Calculated properties

Within PET-OMAD-S (machine-learned potential), Zr8C3N5 (space group No. 35) is found to have a bulk modulus K of 232 GPa. Within SevenNet-l3i5 (machine-learned potential), InAlCTe (space group No. 160) is found to have an average volume per atom of 20 Å³ per atom. zinc-blende aluminum phosphide(1 1 0) (film 7.8 angstroms in thickness) was studied in DFT-PBE, where its ionization energy equals 5.8 eV. The V_{Pd}⁰ defect in CsKPdBr4 (space group No. 47) (28 atoms per supercell) was studied in B3LYP, where its calculated energy gap between occupied and unoccupied states equals 2.170 eV, its cell spin magnetic moment equals 2 Bohr magnetons and its maximum spin magnetic moment on a single atom equals 0.357 Bohr magnetons. A two-dimensional crystal of CdTiBr6 was studied in DFT-PBE, where its ionization energy equals 7.1 eV. LaYAl2O6 (space group No. 123) was studied in PBE0+D3(BJ) (remark: doubtful: it includes the strain energy of another functional's geometry), where its excess enthalpy over a mechanical mixture of Pm-3m LaAlO3 and Pm-3m YAlO3 equals 4.955 meV per atom. Within DFT-PBE, Rh2O3(II)-type alumina(1 0 0) (film 3.5 angstroms in thickness) is found to have a specific surface energy of 1.4 J m⁻². Measurements on Al2O3 (phase not stated) find a mean surface energy of 0.905 J/m² (face). Within MS2, NaAuTe(11-20) (space group No. 194) (film 4.7 angstroms in thickness) is found to have an ionization energy of 3.8 eV. ZrCuSiP (space group No. 129) was studied in DFT (r2SCAN), where its near-Fermi-level density of states (DOS, window half-width ≈ 0.2 eV) equals 0.150 states/eV per atom. ZnTa3Ga (space group No. 65) was studied in WC, where its near-Fermi-level density of states (DOS, window half-width ≈ 0.4 eV) equals 0.523 states/eV per atom. NbW3Se3S5 (space group No. 6) was studied in DFT (LDA) (remark: doubtful: it includes the strain energy of another functional's geometry), where its E_f equals -0.8 eV per atom. Within WC, theta-Al2Cu is found to have a near-Fermi-level density of states (DOS, window half-width ≈ 0.2 eV) of 0.338 states/eV per atom. Within DFT-PBEsol, the (11-20) surface of AgAlS2 (space group P3m1) (5.2 Å film) is found to have an electron affinity of 4.6 eV. The (0001) surface of La3Y (space group P63/mmc) (9.0 Å film) was studied in optB86b-vdW (remark: doubtful: it includes the strain energy of another functional's geometry), where its specific surface energy equals 1.0 J m⁻². Within DFT-PBE, TaNb2C3(0 1 0) (space group No. 71) (film 6.7 angstroms in thickness) is found to have an electron work function of 3.5 eV. InAlSb2(11-20) (space group No. 156) (film 4.5 angstroms in thickness) was studied in r2SCAN+D4, where its calculated bandgap equals 1.7 eV. GaAlP2(1 0 0) (space group No. 31) (film 7.7 angstroms in thickness) was studied in DFT-PBEsol, where its ⟨d_NN⟩ equals 2.321 Å, its slab thickness between the outermost nuclei equals 6.184 Å and its minimum atomic pair distance r_min equals 2.294 Å. The (1 1 0) surface plane of SiO2 (silica) (space group No. 82) (film 12.5 angstroms in thickness) was studied in DFT-PBEsol, where its electron affinity equals 4.4 eV. When SiO2 (phase not stated) is measured, the electron affinity is 0.9 eV. A neutral C vacancy in Si3C (space group P-4m2) (under +1.2% of biaxial strain in the (001) plane, 32-atom cell, C-rich) was studied in MACE-MPA-0 (machine-learned potential) (remark: doubtful), where its energy of formation equals 0.7 eV. C substituting for N (site 3 of 4) in Sc4In3N7 (space group C2/m) (1 in 14) was studied in DFT-PBE, where its energy of substitution equals 3.4 eV. Within DFT (LDA), Sb2SeTe2 (space group R3m) is found to have an average volume per atom of 29 Å³ per atom. When Sb2SeTe2 (R-3m) is measured, the volume is 30.32 Å³/atom (302 K, diffraction). Within PET-OMat-S+D3(BJ) (machine-learned potential), SnSi4GeN8 (space group No. 6) is found to have an E_f of -0.8 eV per atom. The Y_{La} defect in L12 lanthanum tristannide (1 of 8 replaced) was studied in DFT-PBEsol, where its energy of substitution equals 0.5 eV. Within PBE+D3(BJ), Ga2AlPAs2 (space group No. 156) is found to have a direction-averaged hole mass m_h (harmonic mean) of 0.156 m_e. Within rev-vdW-DF2, the Zn_{Cu} defect (6-fold site) in cubic LuCu5 (1 of 20 replaced) is found to have a near-Fermi-level density of states (DOS, window half-width ≈ 0.4 eV) of 0.463 states/eV per atom. Within DFT (r2SCAN), TiSiCSn (space group No. 156) is found to have a near-Fermi-level density of states (DOS, window half-width ≈ 0.4 eV) of 0.616 states/eV per atom, a spin polarization near the Fermi level of 30.95 % and a maximum spin magnetic moment on a single atom of 1.220 Bohr magnetons. Within DFT (LDA), the V_{C}⁰ defect (next to 3 Si and 1 Ti) in TiSiC2 (space group No. 160) (-1% biaxial strain in the (0001) plane of the ordered structure, 64-atom supercell) is found to have a calculated largest gap near E_F of 0.954 eV and a calculated energy gap between occupied and unoccupied states of 0.000 eV. The (1 1 0) surface plane of NaLaS2 (sodium lanthanum sulfide) (space group No. 141) (film 8.1 angstroms in thickness) was studied in HSE06@PBE, where its electron affinity equals 1.7 eV. Within DFT (r2SCAN), NaHgAs (space group No. 129) is found to have an average volume per atom of 24 Å³ per atom. ZrCoNiSi2 (space group No. 119) was studied in MACE-MPA-0 (machine-learned potential), where its E_f equals -0.8 eV per atom. Within DFT-PBE, InScO3(0 0 1) (space group No. 12) (film 19.9 angstroms in thickness) is found to have a specific surface energy of 0.7 J m⁻². Ag2Cu3Al5(0 1 0) (space group No. 12) (film 4.1 angstroms in thickness) was studied in DFT-PBEsol, where its electron work function equals 4.5 eV.